Computed values

orthorhombic Sn3N4 (Pnma, No. 62), on the lattice of Zr3N4; PET-MAD-S 1.6+D3(BJ) (machine-learned potential); lowest zone-centre optic mode frequency (negative when imaginary) -74.79 cm⁻¹
cubic ordered Ta0.75Nb0.25NiGa (P-43m, No. 215); rSCAN; directional harmonic mean hole mass ⟨1/m_h*⟩⁻¹ 0.212 mₑ
monoclinic CaAu2P (Cm, No. 8); DFT (LDA); atomic volume 20.8 Å³ per atom
cubic Rb3InH6 (Fm-3m, No. 225), on the lattice of Rb3RhH6; DFT-PBEsol; lowest zone-centre optic mode frequency (negative when imaginary) -330.2 cm⁻¹; ε_∞ (isotropic average) 3.813; long-wavelength index of refraction (isotropic average) 1.953; birefringence Δn (n_e − n_o) 0.000
PbZnSSe (P63mc); DFT (r2SCAN) (remark: doubtful); directional harmonic mean hole mass ⟨1/m_h*⟩⁻¹ 0.628 mₑ
tetragonal MoRu5Si4 (P4/mmm, No. 123); hybrid DFT (HSE06); formation energy from the elements -0.70 eV/atom
cubic CaZrF6 (Fm-3m, No. 225); hybrid DFT (HSE06); length of lattice vector a 8.547 Å; density ρ 2.610 g/cc; mean nearest-neighbor separation 2.041 Å [expt.: a = 8.463 Å (295 K, laboratory powder X-ray diffraction)]
NbGaF6 (P312), +1.6% biaxial strain in the (0001) plane, other dimensions held; DFT (r2SCAN) (remark: doubtful: it relaxed to a cell whose proportions differ from the given one's by over 8%); lowest zone-centre optic mode frequency (negative when imaginary) -58.38 cm⁻¹; ε_∞ (isotropic average) 2.466; long-wavelength index of refraction (isotropic average) 1.571; birefringence Δn (n_e − n_o) 0.063
monoclinic ordered WSe0.5STe0.5 (Cm, No. 8), -1% uniaxial strain along [001]; HSE12s; calculated direct band gap 0.952 eV
monoclinic Au2Cu (C2/m, No. 12); SevenNet-0 (machine-learned potential); atomic volume 16.1 Å³ per atom
monoclinic WNbGeSi3 (Cm, No. 8); DFT (r2SCAN); density ρ 8.335 g/cc; mean nearest-neighbor separation 2.640 Å; length of lattice vector a 8.689 Å; cell length b 3.271 Å; c-axis length 6.552 Å; conventional unit cell angle β 111.9 degrees
tetragonal YMgPt2Sb2 (P-4m2, No. 115); PET-OMAD-S (machine-learned potential); Hill-averaged shear modulus G_H 39.88 GPa; VRH-averaged elastic modulus E 105.9 GPa; Γ-point frequency of the computational cell's topmost phonon branch 225.7 cm⁻¹; energy of mixing ΔE_mix (reference states: MgPtSb and YPtSb, both in space group F-43m) 37.96 meV per atom; Hill-averaged Poisson ratio 0.327; longitudinal wave velocity of the polycrystalline aggregate 4.070 km/s
Zr8AgAuIn2 (C2/m); optB86b-vdW; D(E) averaged from about 0.4 eV below to about 0.4 eV above E_F 0.953 states/eV per atom
chalcopyrite CdGeAs2 (I-42d, No. 122), +1.2% shear strain between [001] and [110]; r2SCAN+rVV10 (remark: doubtful: the gap is so narrow that the bands may be crossed or inverted); calculated band-gap energy 0.08 eV [expt.: unstrained CdGeAs2 (chalcopyrite, I-42d): band gap 0.54 eV]
Sc6Bi2SbS3 (C2/m), -0.8% uniaxial strain along [010]; hybrid DFT (HSE06); calculated band-gap energy 0.00 eV
tetragonal CuZn2AlS4 (I-42m, No. 121); DFT-PBEsol; elastic modulus C33 114.7 GPa; elastic modulus C44 49.13 GPa; Hill-averaged Poisson ratio 0.316; longitudinal wave velocity of the polycrystalline aggregate 5.815 km/s; isotropic aggregate V_S 3.016 km/s; Debye temperature from elastic constants 379.1 K
Cu2ZnI4 (I-42m), -1% uniaxial strain along [100]; GFN1-xTB (tight binding); elastic strain energy 0.191 meV per atom; uniaxial stress (tension positive) -0.185 GPa
monoclinic ordered CuGaSe1.5S0.5 (C2, No. 5); MS1; atomic volume 21.1 Å³ per atom
orthorhombic ordered Ba0.5Ca0.5AgSn (Imm2, No. 44); hybrid DFT (HSE06); calculated band-gap energy 0.00 eV
monoclinic ordered Zn0.5Hg0.5O (C2/c, No. 15), -4.5% biaxial strain in the (001) plane; DD-PBE0; calculated band-gap energy 2.19 eV
Pb4Sn2S3Se3 (C2/m); DFT (LDA); calculated band-gap energy 0.00 eV
cubic SrGa2O4 (Fd-3m, No. 227); LMBJ; calculated band-gap energy 4.72 eV [expt.: SrGa2O4 (phase not stated): optical gap 4.7 eV (optical absorption)]
C40 NbSi2 (P6422, No. 181); DFT (r2SCAN); density ρ 5.667 g/cc; mean nearest-neighbor separation 2.576 Å; length of lattice vector a 4.796 Å; c-axis length 6.579 Å; mean bond length between the Nb site and its 10 nearest neighbours 2.707 Å [expt.: density 5.652 g/cm³ (CrSi2 type, X-ray), a = 4.79, c = 6.58 Å (C40)]
CdAl4P4Te (R3m), +2% uniaxial strain along [11-20]; DFT (LDA); atomic volume 22.3 Å³ per atom
trigonal NaLiZnS2 (P3m1, No. 156); DFT-PBEsol; static relative permittivity 9.5
Rb4H3Cl (Pm-3m); DFT-PBEsol; birefringence Δn (n_e − n_o) 0.000
chalcopyrite CuTlSe2; PET-OMat-S (machine-learned potential) (remark: without LO-TO splitting); highest-frequency Γ mode without LO–TO splitting 185 cm⁻¹
Cu3Au-type VPt3; rev-vdW-DF2; total magnetic moment per atom 0.32 μB/atom [expt.: saturation moment per atom 0.025 μB (4.2 K, high-field magnetization to 150 kOe)]
AlTe (Fm-3m), on the lattice of GaTe; hybrid DFT (HSE06); calculated band-gap energy 0.00 eV
tetragonal ordered BeSn0.5Ge0.5As2 (I-4, No. 82); DFT (r2SCAN) (remark: without LO-TO splitting); highest-frequency Γ mode without LO–TO splitting 540 cm⁻¹
monoclinic MgAs2P2 (P21/c, No. 14); PET-MAD-S 1.6+D3(BJ) (machine-learned potential); Hill-averaged shear modulus G_H 36.37 GPa; VRH-averaged elastic modulus E 93.82 GPa; Γ-point frequency of the computational cell's topmost phonon branch 413.3 cm⁻¹; energy of mixing ΔE_mix (reference states: MgP4 and MgAs4, both in space group P21/c) 27.13 meV per atom; Hill-averaged Poisson ratio 0.290; longitudinal wave velocity of the polycrystalline aggregate 5.738 km/s
rhombohedral KN3 (R-3m, No. 166); vdW-DF-cx; atomic volume 20.4 Å³ per atom [expt.: KN3 (I4/mcm): volume 16.62 Å³/atom (diffraction)]